Calculations on Pd3Li (Pm-3m) (on the lattice of Pd3Sn) with DFT-PBE yield an elastic constant C44 of 35.90 GPa, a Poisson's ratio (Hill average) of 0.322, a longitudinal speed of sound in a polycrystal of 3.348 km/s, a transverse speed of sound in a polycrystal of 1.716 km/s and an elastic Debye temperature of 224.9 K. With DFT-PBE, we obtain for ZnO (P42/mnm) a bulk modulus of 119 GPa. Experiment gives ZnO (wurtzite, P63mc) a bulk modulus of 142.56 GPa (single crystal, 298 K, adiabatic, Hill average, ultrasonic pulse). With DFT-r2SCAN, we obtain for B2 YAu (Pm3̄m) a volume of 23.1 Å³/atom. As measured, it has a volume of 22.54 Å³/atom (diffraction). Calculations on Mg4As2Se (P4/mmm) with MACE-MPA-0 (machine-learned potential) yield a volume of 23.2 Å³/atom. With revTPSS, we obtain for 2H-carborundum a volume of 10.3 Å³/atom. When it is measured, the volume is 10.34 Å³/atom (diffraction). With MACE-MPA-0 (machine-learned potential), we obtain for Fe2CoPd (Pmmm) (-1% biaxial strain in the (010) plane) a volume of 12.8 Å³/atom. With DFT-PBE, we obtain for orthorhombic Hf₃N₂O₃ (Cmcm) (at 8 GPa) a hole mass (harmonic mean over directions) of 0.991 m_e. Calculations on hexagonal silicon dioxide (P6₂22) (+1% uniaxial strain along [11-20]) with DFT-PBE yield a theoretical smallest direct gap of 5.735 eV. Experiment gives unstrained SiO2 (P42/mnm) an optical gap of 8.75 eV (single crystal, 290 K, optical absorption threshold).